bismuth sulfide iodide (Pmmn) by r2SCAN+rVV10 with independent particles and r2SCAN+rVV10's gap, at long wavelengths => long-wavelength birefringence in the independent-particle approximation 0.542, n(0) (IPA) 3.16
BaCaTi2O6 (Amm2) by evGW0 => calculated energy band gap 4.51 eV
Pd2BaP4 (I4/mmm) by r2SCAN => spectral width of the hyperbolic region 0.00 eV, C*_ab 11, L* 67, a* value -2, b* value 11, minimum ħω_p over polarizations 2.54 eV
BaNa2K2P2 (R-3m) by r2SCAN+rVV10 => calculated Kane energy at the minimum direct band gap 3.09 eV
KBa2AlTe4 (I-42m) by r2SCAN => heat of formation -1.47 eV/atom
SnCa (Cmcm) by linear response in PBEsol => λ 0.40
Tc2TiZr2 (I4/mmm) by LDA => cell volume per atom 16.5 Å³ per atom
barium disulfide (C2/c) by r2SCAN (remark: without LO-TO splitting) => top zone-centre optical mode 472 1/cm; vs expt.: BaS2 (C2/c): highest zone-centre phonon 474 cm⁻¹ (nanostructure, Raman)
AlB2-type thorium disilicide by r2SCAN => heat of formation -0.63 eV/atom; vs expt.: formation enthalpy -0.6015 eV/atom (hexagonal, 298 K)
KF2 (I4/mmm) by r2SCAN+rVV10 => cell volume per atom 16.8 Å³ per atom
RuFe3Te8 (R-3), temperature: 300 by Boltzmann equation in PET-MAD, on a structure that the potential relaxed and DFT didn't => fractional contribution of the wave-like channel to κ_ph at room temperature from the BTE using a machine-learning potential (MLP) 2 %, fraction of the scattering of heat-carrying phonons arising from four-phonon (4ph) processes at room temperature in a Boltzmann transport calculation with a machine learning interatomic potential (MLIP) 3 %, κ-weighted median phonon MFP (MLIP, BTE, 300 K) 72.2 nm, lattice thermal conductivity along the a axis at room temperature from the Boltzmann transport equation with a machine learning interatomic potential 9.85 W/(m·K), lattice thermal conductivity along the b axis at room temperature from the Boltzmann transport equation with a machine-learning potential 9.85 W/(m·K), c-axis lattice thermal conductivity at room temperature from the Boltzmann transport equation with a machine-learned potential 9.73 W/(m·K)
AlSiS3 (P-31m), temperature: 300 by Boltzmann equation in r2SCAN+D4 => BTE-calculated mean phonon thermal conductivity κ_ph at room temperature using the r²SCAN functional 13.09 W/(m·K), r2SCAN BTE phonon thermal conductivity κ_ph in the direction of poorest heat conduction at room temperature 1.64 W/(m·K), wave-like tunneling fraction of the lattice thermal conductivity at room temperature from the Boltzmann transport equation with r2SCAN 3 %
rock-salt scandium arsenide (Fm-3m) by PBEsol, quasi-harmonic to first order => PBEsol coefficient of linear thermal expansion (CLTE) at room temperature, averaged over the three axes 10.4 ppm/K, average linear thermal expansion coefficient from 300 to 1000 K calculated with PBEsol 11.0 ppm/K, Grüneisen γ (PBEsol, 300 K) 1.46
La2NSeF (P3m1) by r2SCAN => magnetization M 0.00 μB/atom
TlOCl (Pmmn) by a calculation of effective masses (r2SCAN on HSE06+D3's structure, without spin-orbit coupling) => average effective mass of holes 2.15 m_e, electron DOS mass 0.27 m_e, effective electron mass m_n* in the direction of lowest mass 0.24 m_e, electron effective mass in the heaviest direction 0.34 m_e, interband spacing to the next-higher band at the electron band edge 2.56 eV, hole density-of-states effective mass 6.82 m_e
Bi4Ca3Sr (Pm-3m) by r2SCAN, for the best-conducting or the mean polarisation => first plasmon energy E_p (best-conducting or mean polarisation) 2.18 eV